Simulation summary

Ca2CrNbO6(010) surface in #14, thickness t = 5.5 Å by HSE06 (remark: not the ground state) -> conduction band minimum below the vacuum level 2.08 eV
LuVO4 in #15, Fe_V, 1 of 4 replaced by PBEsol -> M_tot per cell 3 μ_B, largest local magnetic moment (spin contribution) 2.008 μ_B
Zr2Ni4GaSb in #164 by r²SCAN -> density of electronic states g(E) within roughly 0.4 eV on either side of the Fermi level 0.504 states/eV per atom
Li2ScSbS4 in #10 by LDA (VWN) -> electron effective mass 0.68 m_0
Sr2ScRuO6 in #148 by HSEsol (remark: not the ground state) -> theoretical largest spacing between adjacent energy levels near the Fermi level 1.840 eV, theoretical highest occupied to lowest unoccupied eigenvalue gap 1.840 eV, largest local magnetic moment (spin contribution) 1.845 μ_B [experiment: Sr2ScRuO6 (P21/c): ordered moment 1.97 μB (for Ru, 3 K, neutron powder diffraction)]
CaMnAsH(100) surface in #129, thickness t = 5.7 Å by r²SCAN -> density of electronic states g(E) within roughly 0.2 eV on either side of the Fermi level 0.330 states/eV per atom, spin polarization near E_F 44.89 %, largest local magnetic moment (spin contribution) 3.829 μ_B
NiSe in #166, 2D slab, layer count 3 by r2SCAN+D3(BJ) -> cleavage energy 0.59 J/m²
SrMgPtGa2(100) surface in #44, thickness t = 8.7 Å by TM -> theoretical band gap 0.00 eV